* Ag2CdSSnTe3 (space group P1): DFT (r2SCAN) total magnetic moment per atom 0.00 μB per atom
* InRbTe2 (space group R-3m): AFQMC on cohesion (with the RPA's size correction) AFQMC cohesive energy 2.79 eV per atom, relative correlation contribution to the cohesive energy 49 %
* BN (space group Fm-3m): DFT (r2SCAN) mean atomic volume 5.3 Å^3/atom; vs measured: BN (F-43m): volume 5.91 Å³/atom (diffraction)
* calcite-type AlBO3: AFQMC on the volume (against r2SCAN) AFQMC volume correction 0.4 %
* Ti2ReAl3 (space group P63/mmc): DFT (r2SCAN) mean atomic volume 15.7 Å^3/atom
* Ti2VO4 (space group C2/c), start: HSE06: spin-polarised G0W0@HSE06 (with PBEsol+U's spin-orbit coupling added) SOC-corrected G₀W₀ bandgap (HSE06 starting point) 2.18 eV, conduction band edge spin splitting (HSE06+G0W0 with SOC) 0.00 eV, E(lowest empty d) − E_CBM (G₀W₀/HSE06 + SOC) 0.00 eV
* FeNbO4 (space group I4_1md): r2SCAN+U B0 212 GPa
* BaLa2S4 (space group I-42d): hybrid DFT (HSE06) theoretical minimum vertical gap between the valence and conduction bands 3.05 eV, ρ_calc 5.07 g/cm³, energy relative to competing phases 24 meV atom⁻¹; vs measured: BaLa2S4 (Th3P4 type, I-43d): density 5.09 g/cm³ (X-ray density)
* GaMgPr (space group P-62m): DFT (r2SCAN) B0 58 GPa
* rock-salt ScSb (space group Fm-3m): HSE06 with spin-orbit coupling theoretical band gap 0.00 eV
* CuSi4Ti2 (space group Cmcm): DFT (r2SCAN) total magnetic moment per atom 0.00 μB per atom
* N4Ti3Zr (space group Cmmm): PBEsol+DMFT at 600 K with a fixed double counting, paramagnetic Eg (DMFT, paramagnetic) 0.0 eV, m*/m_DFT from DMFT 1.19, electronic specific heat coefficient γ per formula unit from dynamical mean-field theory 9.5 mJ/(mol K²), DMFT instantaneous local magnetic moment 1.464 μB, DMFT persistent local moment 0.13 μB
* UN2 (space group Fm-3m): DFT (r2SCAN) mean atomic volume 12.2 Å^3/atom; vs measured: volume 12.40 Å³/atom (diffraction)
* BaRh5P3 (space group Cmcm): DFT (r2SCAN) theoretical band gap 0.00 eV
* Mn2O6Pb (space group P-31m), (11-22) face: r2SCAN+U (remark: may be polar) surface energy 1.27 J m-2
* MnV2O5 (space group Cmcm), start: HSE06: G0W0@HSE06 QP energy gap Eg from HSE06-based G0W0 4.25 eV, minimum spin-conserving direct band gap (HSE06+G0W0) 4.25 eV, CBM exchange splitting (G0W0, HSE06 starting point) 0.00 eV, splitting between majority- and minority-spin valence band edges in HSE06-based G0W0 0.00 eV